Computed values

compound & space group & expt. & functional & volume [Å3/atom] \\
\hline
Sc₂In₃UTe₆ & C2/m, No. 12 & - & r²SCAN+rVV10 & 31.8 \\
Na$_4$Cr$_3$UO$_{14}$ & P$\bar{1}$ & volume = 14.53 Å³/atom (diffraction) & r2SCAN & 14.4 \\